First-principles data

formula & space group & case & functional & volume [Å³ per atom] & experiment \\
\hline
tetragonal Na$_{3}$PO$_{4}$ & - & - & DFT-r2SCAN & 12.2 & - \\
Ag$_{2}$CdGeTe$_{4}$ & I$\bar{4}$2m & - & r²SCAN+rVV10 & 31.6 & - \\
Cs$_{2}$PdAu$_{2}$ & Immm & - & r²SCAN+rVV10 & 29.4 & - \\
W$_{3}$SbSe$_{5}$ & Cm & - & r²SCAN+rVV10 & 21.2 & - \\
cubic CsK$_{2}$Sb & - & - & HSE06+D3 & 36.7 & - \\
MgRhSn$_{2}$ & Pnma & - & DFT-r2SCAN & 20.4 & - \\
coesite (SiO2) & C2/c & - & r²SCAN+rVV10 & 11.3 & volume = 12.71 Å³/atom (diffraction) \\
NaTi$_{2}$(AsO$_{4}$)$_{3}$ & R$\bar{3}$c & - & DFT-r2SCAN & 14.0 & - \\
Sc2W3O12 & Pbcn & - & DFT-HSE06 & 18.6 & volume = 18.17 Å³/atom (250 K, diffraction) \\
LaCo$_{3}$Pt$_{2}$ & P6/mmm & - & DFT-r2SCAN & 16.8 & - \\
Li$_{12}$CuZn$_{16}$Sb$_{4}$S$_{32}$ & P2 & non-spin-polarized & DFT-r2SCAN & 20.3 & - \\
BaCuN & C2/c & - & r²SCAN+rVV10 & 20.3 & volume = 20.67 Å³/atom (diffraction) \\